Computed values

Measurements on N2 (solid) at ambient pressure find a refractive index of 1.22 (4 K). rev-vdW-DF2 gives N [C2221] (at 2 GPa) a photon energy at which the absorption coefficient reaches 10 μm⁻¹ of 7.442 eV, a reflectivity R(λ = 589 nm) of 4.520 %, a RI at 589 nm of 1.540, an optical constant k at λ = 589 nm of 0.000, a RI at 193 nm of 1.794 and an optical constant k at λ = 193 nm of 0.000.
DFT (r2SCAN) gives monoclinic magnesium gallium hafnium nitride MgGa2HfN4 [#10] a photon energy at which the absorption coefficient reaches 10 μm⁻¹ of 3.622 eV, a reflectivity R(λ = 589 nm) of 22.97 %, a RI at 589 nm of 2.841, an optical constant k at λ = 589 nm of 0.008, a RI at 193 nm of 2.609 and an optical constant k at λ = 193 nm of 1.643.
DFT (r2SCAN) predicts that orthorhombic AgCNSe [#58] has a photon energy at which the absorption coefficient reaches 10 μm⁻¹ of 3.632 eV, a reflectivity R(λ = 589 nm) of 14.24 %, a RI at 589 nm of 2.212, an optical constant k at λ = 589 nm of 0.000, a RI at 193 nm of 1.703 and an optical constant k at λ = 193 nm of 0.869.
DFT (r2SCAN) gives Y2S2Te [I4/mmm] (on the lattice of Bi2S2Te) a photon energy at which the absorption coefficient reaches 10 μm⁻¹ of 2.257 eV, a reflectivity R(λ = 589 nm) of 29.91 %, a RI at 589 nm of 3.366, an optical constant k at λ = 589 nm of 0.384, a RI at 193 nm of 1.764 and an optical constant k at λ = 193 nm of 1.314.
Experimentally, unstrained GeSe2 (phase not stated) has a refractive index of 2.83 (at 589 nm, middle principal value). hybrid DFT (HSE06) gives GeSe2 [P41212] (+3% shear strain between [100] and [001]) a photon energy at which the absorption coefficient reaches 10 μm⁻¹ of 2.712 eV, a reflectivity R(λ = 589 nm) of 25.04 %, a RI at 589 nm of 3.003, an optical constant k at λ = 589 nm of 0.000, a RI at 193 nm of 1.983 and an optical constant k at λ = 193 nm of 1.787.
AK13 gives orthorhombic HfSi3C4 [#38] (chemically ordered, Pm) a photon energy at which the absorption coefficient reaches 10 μm⁻¹ of 3.253 eV, a reflectivity R(λ = 589 nm) of 25.88 %, a RI at 589 nm of 3.071, an optical constant k at λ = 589 nm of 0.000, a RI at 193 nm of 2.820 and an optical constant k at λ = 193 nm of 1.905.
hybrid DFT (HSE06) gives rhombohedral bismuth aluminum fluoride BiAlF6 [#148] a photon energy at which the absorption coefficient reaches 10 μm⁻¹ of 7.318 eV, a reflectivity R(λ = 589 nm) of 4.676 %, a RI at 589 nm of 1.552, an optical constant k at λ = 589 nm of 0.000, a RI at 193 nm of 1.842 and an optical constant k at λ = 193 nm of 0.000.
DFT (PBEsol) predicts that tetragonal strontium lead oxide Sr3Pb5O8 [#107] (using the Ba3Pb5O8 cell parameters) has a photon energy at which the absorption coefficient reaches 10 μm⁻¹ of 2.328 eV, a reflectivity R(λ = 589 nm) of 27.39 %, a RI at 589 nm of 3.187, an optical constant k at λ = 589 nm of 0.160, a RI at 193 nm of 1.473 and an optical constant k at λ = 193 nm of 1.503.
sX-LDA gives tetragonal francium sodium lithium selenide Fr2NaLiSe2 [#115] (uniaxial [100] strain of -3%) a photon energy at which the absorption coefficient reaches 10 μm⁻¹ of 3.422 eV, a reflectivity R(λ = 589 nm) of 15.65 %, a RI at 589 nm of 2.309, an optical constant k at λ = 589 nm of 0.001, a RI at 193 nm of 1.531 and an optical constant k at λ = 193 nm of 1.302.
r²SCAN+D3(BJ) gives MgSc2SnO6 [P-3m1] a photon energy at which the absorption coefficient reaches 10 μm⁻¹ of 4.084 eV, a reflectivity R(λ = 589 nm) of 12.14 %, a RI at 589 nm of 2.068, an optical constant k at λ = 589 nm of 0.046, a RI at 193 nm of 2.386 and an optical constant k at λ = 193 nm of 0.801.
evGW0@r²SCAN gives tetragonal gold aluminum indium selenide AuAl3In2Se8 [#81] a photon energy at which the absorption coefficient reaches 10 μm⁻¹ of 3.241 eV, a reflectivity R(λ = 589 nm) of 22.75 %, a RI at 589 nm of 2.812, an optical constant k at λ = 589 nm of 0.174, a RI at 193 nm of 2.602 and an optical constant k at λ = 193 nm of 1.611.
DFT (r2SCAN) gives CoPS [Pmn21] a photon energy at which the absorption coefficient reaches 10 μm⁻¹ of 1.559 eV, a reflectivity R(λ = 589 nm) of 44.62 %, a RI at 589 nm of 4.627, an optical constant k at λ = 589 nm of 1.326, a RI at 193 nm of 1.696 and an optical constant k at λ = 193 nm of 2.382.
MN15-L predicts that trigonal silver aluminum gallium sulfide Ag3AlGa2S6 [#157] (P31m ordering, 67% unlike pairs) has a photon energy at which the absorption coefficient reaches 10 μm⁻¹ of 2.889 eV, a reflectivity R(λ = 589 nm) of 25.05 %, a RI at 589 nm of 3.004, an optical constant k at λ = 589 nm of 0.016, a RI at 193 nm of 2.412 and an optical constant k at λ = 193 nm of 1.704.
TASK predicts that LaScOSe2 [P4/nmm] has a photon energy at which the absorption coefficient reaches 10 μm⁻¹ of 2.861 eV, a reflectivity R(λ = 589 nm) of 21.31 %, a RI at 589 nm of 2.714, an optical constant k at λ = 589 nm of 0.042, a RI at 193 nm of 1.910 and an optical constant k at λ = 193 nm of 0.918.
vdW-DF2 gives tetragonal Mg2SnSiN4 [#121] (uniaxial [001] strain of +0.5%) a photon energy at which the absorption coefficient reaches 10 μm⁻¹ of 3.474 eV, a reflectivity R(λ = 589 nm) of 18.58 %, a RI at 589 nm of 2.514, an optical constant k at λ = 589 nm of 0.051, a RI at 193 nm of 2.350 and an optical constant k at λ = 193 nm of 0.965.
DD-r²SCANH predicts that orthorhombic Cu2ZnSiS4 [#31] (+1.5% strain along the [001] axis, no transverse cell relaxation) has a photon energy at which the absorption coefficient reaches 10 μm⁻¹ of 4.009 eV, a reflectivity R(λ = 589 nm) of 19.54 %, a RI at 589 nm of 2.584, an optical constant k at λ = 589 nm of 0.000, a RI at 193 nm of 2.762 and an optical constant k at λ = 193 nm of 1.194.
B3PW91 gives Cu2CdSiTe4 [Ama2] a photon energy at which the absorption coefficient reaches 10 μm⁻¹ of 2.180 eV, a reflectivity R(λ = 589 nm) of 32.19 %, a RI at 589 nm of 3.576, an optical constant k at λ = 589 nm of 0.391, a RI at 193 nm of 2.290 and an optical constant k at λ = 193 nm of 2.207.
DFT (PBEsol) predicts that beta-SrGeP2O8 ((001) plane strained biaxially by -1.2%) has a photon energy at which the absorption coefficient reaches 10 μm⁻¹ of 5.660 eV, a reflectivity R(λ = 589 nm) of 8.084 %, a RI at 589 nm of 1.795, an optical constant k at λ = 589 nm of 0.000, a RI at 193 nm of 2.108 and an optical constant k at λ = 193 nm of 0.335.
evGW0@PBEsol gives Sr2ZrTiO6 [P4/mmm] a photon energy at which the absorption coefficient reaches 10 μm⁻¹ of 5.328 eV, a reflectivity R(λ = 589 nm) of 11.81 %, a RI at 589 nm of 2.047, an optical constant k at λ = 589 nm of 0.000, a RI at 193 nm of 2.483 and an optical constant k at λ = 193 nm of 1.194.
As measured, LaAlO3 (R-3c) has a refractive index of 2 (at 1240 nm, spectroscopic ellipsometry). DFT (PBEsol) predicts that rhombohedral LaAlO3 [R-3c] has a photon energy at which the absorption coefficient reaches 10 μm⁻¹ of 4.865 eV, a reflectivity R(λ = 589 nm) of 14.88 %, a RI at 589 nm of 2.256, an optical constant k at λ = 589 nm of 0.000, a RI at 193 nm of 2.431 and an optical constant k at λ = 193 nm of 0.662.
DFT (r2SCAN) predicts that monoclinic Li2CuSbS4 [#7] has a photon energy at which the absorption coefficient reaches 10 μm⁻¹ of 1.723 eV, a reflectivity R(λ = 589 nm) of 23.40 %, a RI at 589 nm of 2.340, an optical constant k at λ = 589 nm of 1.031, a RI at 193 nm of 2.394 and an optical constant k at λ = 193 nm of 1.808.
DD-r²SCANH predicts that AuS2Cl [C2221] (-0.5% uniaxial strain along [100]) has a photon energy at which the absorption coefficient reaches 10 μm⁻¹ of 2.272 eV, a reflectivity R(λ = 589 nm) of 32.75 %, a RI at 589 nm of 3.671, an optical constant k at λ = 589 nm of 0.122, a RI at 193 nm of 2.186 and an optical constant k at λ = 193 nm of 0.984.
r²SCAN+rVV10 gives trigonal PoBiBr [#156] (uniaxial [11-20] strain of +2%) a photon energy at which the absorption coefficient reaches 10 μm⁻¹ of 1.831 eV, a reflectivity R(λ = 589 nm) of 42.41 %, a RI at 589 nm of 4.564, an optical constant k at λ = 589 nm of 0.861, a RI at 193 nm of 0.673 and an optical constant k at λ = 193 nm of 1.285.
Measurements on Cu2ZnSnS4 (I-4) at ambient pressure find a refractive index of 2.817 (at 590.4 nm, 300 K, spectroscopic ellipsometry). GAM predicts that orthorhombic copper zinc tin sulfide Cu2ZnSnS4 [#31] (pressure: 12 GPa) has a photon energy at which the absorption coefficient reaches 10 μm⁻¹ of 2.411 eV, a reflectivity R(λ = 589 nm) of 24.49 %, a RI at 589 nm of 2.925, an optical constant k at λ = 589 nm of 0.300, a RI at 193 nm of 2.537 and an optical constant k at λ = 193 nm of 1.658.
DFT (r2SCAN) gives orthorhombic ordered MgSe0.5S0.5 [#26] a photon energy at which the absorption coefficient reaches 10 μm⁻¹ of 4.919 eV, a reflectivity R(λ = 589 nm) of 13.18 %, a RI at 589 nm of 2.140, an optical constant k at λ = 589 nm of 0.000, a RI at 193 nm of 2.574 and an optical constant k at λ = 193 nm of 1.758.
rev-vdW-DF2 gives monoclinic TiZr2S5Se [#8] ((001) plane strained biaxially by -0.75%) a photon energy at which the absorption coefficient reaches 10 μm⁻¹ of 1.152 eV, a reflectivity R(λ = 589 nm) of 42.26 %, a RI at 589 nm of 3.315, an optical constant k at λ = 589 nm of 2.084, a RI at 193 nm of 1.618 and an optical constant k at λ = 193 nm of 1.979.
HSEsol gives CuPN2 [I-42d] (+2.4% biaxial strain in the (001) plane) a photon energy at which the absorption coefficient reaches 10 μm⁻¹ of 4.662 eV, a reflectivity R(λ = 589 nm) of 15.75 %, a RI at 589 nm of 2.316, an optical constant k at λ = 589 nm of 0.000, a RI at 193 nm of 2.560 and an optical constant k at λ = 193 nm of 0.921.
mBJ predicts that orthorhombic ordered In0.625Ga0.375N [#21] has a photon energy at which the absorption coefficient reaches 10 μm⁻¹ of 3.693 eV, a reflectivity R(λ = 589 nm) of 22.00 %, a RI at 589 nm of 2.766, an optical constant k at λ = 589 nm of 0.038, a RI at 193 nm of 2.796 and an optical constant k at λ = 193 nm of 2.092.
When unstrained MoSi2 (C11b, I4/mmm) is measured, the refractive index is 4.781 (single crystal, at 619.9 nm, along c, ellipsometry). DFT (PBEsol) predicts that β-MoSi2 [P6222] (-0.5% uniaxial strain along [11-20]) has a photon energy at which the absorption coefficient reaches 10 μm⁻¹ of 1.213 eV, a reflectivity R(λ = 589 nm) of 55.25 %, a RI at 589 nm of 5.049, an optical constant k at λ = 589 nm of 2.923, a RI at 193 nm of 2.158 and an optical constant k at λ = 193 nm of 3.684.
AK13 gives CuSc2AlO5 [P3m1] a photon energy at which the absorption coefficient reaches 10 μm⁻¹ of 3.958 eV, a reflectivity R(λ = 589 nm) of 12.62 %, a RI at 589 nm of 2.093, an optical constant k at λ = 589 nm of 0.120, a RI at 193 nm of 2.566 and an optical constant k at λ = 193 nm of 1.260.
hybrid DFT (HSE06) predicts that orthorhombic SrPbPBr [#25] has a photon energy at which the absorption coefficient reaches 10 μm⁻¹ of 2.152 eV, a reflectivity R(λ = 589 nm) of 27.93 %, a RI at 589 nm of 3.206, an optical constant k at λ = 589 nm of 0.319, a RI at 193 nm of 1.330 and an optical constant k at λ = 193 nm of 1.273.
mBJ gives Ba2CdSe2F2 [P-4m2] (+3.6% shear strain between [100] and [001]) a photon energy at which the absorption coefficient reaches 10 μm⁻¹ of 3.961 eV, a reflectivity R(λ = 589 nm) of 13.13 %, a RI at 589 nm of 2.136, an optical constant k at λ = 589 nm of 0.000, a RI at 193 nm of 1.830 and an optical constant k at λ = 193 nm of 1.507.